Q: What does DFT-PBE give for the neutral V_{Mg} defect (site 1 of 2) in monoclinic MgZn3O4 [Cm] (32 atoms per supercell)?
A: The mean outward displacement of first-shell atoms from the defect site is 0.204 Å and the largest displacement of a host atom is 0.229 Å.

Q: What does PET-OMat-S (machine-learned potential) give for the neutral Ag_{i} defect in rhombohedral AgBiS2 (silver bismuth sulfide) [R-3m] (28-atom cell, μ_i = μ_i(pure element))?
A: The defect formation enthalpy ΔH_f is 1.16 eV.

Q: What does WC give for the I_{Te} defect in 2H-molybdenum ditelluride [P63/mmc] (substituted fraction x = 1/16) (remark: doubtful: it includes the strain energy of another functional's geometry)?
A: The substitutional energy is 0.75 eV.

Task: estimate the DFT-PBEsol result for hexagonal Ti2SiGe [P-6m2].
Answer: volume 16.9 Å3/atom

Q: What does MS2 give for rhombohedral RbAuC2N2 [R-3] (remark: doubtful: it includes the strain energy of another functional's geometry)?
A: The ΔH_f is -0.04 eV atom⁻¹.

Q: What does DFT-PBEsol give for the Mn_{Ti} defect in rock salt titanium carbide (substituted fraction x = 1/16)?
A: The lattice constant a is 4.278 Å, the average bond length at the dopant site (6 nearest neighbors) is 2.107 Å and the relative change in volume per atom is -1.039 %.

Task: estimate the PBE+D3(BJ) result for the Br_{Se} defect (site 1 of 4) in a sheet of Sb3GaSe4Te2 (substituted fraction x = 1/8) (remark: doubtful).
Answer: workfunction 4.22 eV

Q: What does DFT-PBEsol give for the As_{Se} defect in tetragonal Pb3SSe2 [I4/mmm] (substituted fraction x = 1/10)?
A: The calculated electronic gap between occupied and empty levels is 0.000 eV.

Task: estimate the PBE+D3(BJ) result for a sheet of Mg2H2O3 [P-3m1] (2 layers).
Answer: cleavage energy 0.57 J m-2

Q: What does SCAN give for rhombohedral Li (lithium) [R-3m] (with +2% equibiaxial strain applied parallel to (111))?
A: The electronic density of states near the Fermi level (within about 0.4 eV) is 0.439 states/eV per atom.

Task: estimate the MACE-MPA-0+D3(BJ) (machine-learned potential) result for monoclinic CdIn2Se2S2 [C2].
Answer: volume 27.1 Å3/atom

Task: estimate the TPSS result for the Ta_{W} defect in trigonal NbWSe4 [P-3m1] (substituted fraction x = 1/6).
Answer: electronic density of states near the Fermi level (within about 0.4 eV) 0.502 states/eV per atom

Task: estimate the AM05 result for the (100) surface of GeSi3 [C2/m] (18.9 Å film, hydrogen-capped).
Answer: E_vac − E_VBM 4.43 eV

Task: estimate the HSE06@PBE result for an atomically thin sheet of rhombohedral MoSTe [R3m] (1L) (remark: doubtful).
Answer: electron affinity 2.98 eV

Q: What does EAM (force field) give for the (111) facet of cubic Ti3Ag [Pm-3m] (film thickness 4.7 Å)?
A: The γ_surf is 1.20 J m-2.

Task: estimate the DFT-PBE result for FeB-type HfSi [Pnma].
Answer: lattice constant a 6.900 Å, unit cell dimension b 3.794 Å, unit-cell edge length c 5.247 Å, mass density 9.990 g cm⁻³, mean distance to the closest neighbouring atom 2.592 Å and shortest interatomic distance 2.474 Å
In the lab, HfSi (Pnma) shows a = 6.889, b = 3.772, c = 5.223 Å (diffraction, on the paper's own axes) and a density of 10.27 g/cm³ (FeB type).